Computed values

Crystal & Space group & Method & Average volume per atom [Å3/atom] & experimental value \\
\hline
zinc beryllium telluride ZnBeTe$_{2}$ & #33 & r2SCAN+rVV10 & 25.1 & - \\
Rh$_{3}$Pb$_{2}$Sn intermetallic & #191 & r2SCAN+rVV10 & 20.2 & - \\
titanium(IV) oxide-II & #60 & r2SCAN+rVV10 & 10.2 & TiO2 (P42/mnm): volume 10.39 Å³/atom (diffraction) \\
dialuminum triselenide & #44 & hybrid DFT (HSE06) & 25.5 & Al2Se3 (Cc): volume 24.63 Å³/atom (diffraction) \\
sodium platinum phosphide Na$_{2}$Pt$_{3}$P & #212 & DFT (r2SCAN) & 16.1 & - \\
Rb$_{2}$BeSiTe$_{2}$Se$_{2}$ & #9 & r2SCAN+rVV10 & 30.8 & - \\
HfBe2 & P6/mmm & DFT (r2SCAN) & 13.1 & - \\
Sr$_{3}$V$_{2}$O$_{7}$(O$_{2}$) & #8 & DFT (r2SCAN) & 13.2 & - \\